1. Dy₂Mn₃Sb₃O₁₄ [C2/m]: PBE+U volume 12 Å³/atom
2. alpha-NaOH, started as P21/m: PBEsol+D3 (remark: doubtful: it relaxed to a cell whose proportions differ from the given one's by over 8%) volume 10 Å³/atom; vs experiment: NaOH (P21/m): volume 10.98 Å³/atom (diffraction)
3. ordered Hf₀.₅Ti₀.₅GeSi [C2], +1.2% biaxial strain in the (001) plane: MACE-MPA-0 (machine-learned potential) volume 16 Å³/atom
4. YLuGa₂O₆ [I4̄2m]: PET-MAD-S 1.6 (machine-learned potential) volume 11 Å³/atom
5. Ni₃Zn₃GaSb [Amm2], at 4 GPa: GGA-PBEsol volume 13 Å³/atom
6. PdCo₅ [P6̄m2], -1.2% biaxial strain in the (11-20) plane: MEAM (force field) volume 12 Å³/atom
7. SiC [Pmm2], +1.2% biaxial strain in the (010) plane: GGA-PBE volume 11 Å³/atom; vs experiment: unstrained SiC (R3m): volume 10.35 Å³/atom (diffraction)
8. simple cubic Sb, at 2 GPa: r2SCAN meta-GGA volume 28 Å³/atom; vs experiment: Sb (Pm-3m) at ambient pressure: volume 31.55 Å³/atom (diffraction)
9. ZrMoRu2N2 [P4mm]: MACE-MPA-0 (machine-learned potential) volume 13 Å³/atom
10. SnPbO2 [Cmc21], +4.5% biaxial strain in the (001) plane: vdW-DF-C09 volume 18 Å³/atom
11. WRuO₄ [P6̄m2]: PBE+D3(BJ) volume 12 Å³/atom
12. CeB₆ [Pm3̄m]: GGA-PBE volume 10 Å³/atom; vs experiment: volume 10.12 Å³/atom (165 K, diffraction)
13. orthorhombic SiSe₂ [Ibam], -1.5% biaxial strain in the (001) plane: r²SCAN+D3(BJ) volume 27 Å³/atom; vs experiment: unstrained SiSe2 (Ibam): volume 28.25 Å³/atom (diffraction)
14. ordered Ge₀.₅Si₂Sn₀.₅C₂ [Imm2]: GFN1-xTB (tight binding) volume 13 Å³/atom
15. TaMo₆ [Fmmm], +2% uniaxial strain along [010]: GGA-PBE volume 16 Å³/atom
16. ordered MgHf₀.₅Zr₀.₅O₃ [Fm3̄m]: SevenNet-0 (machine-learned potential) volume 14 Å³/atom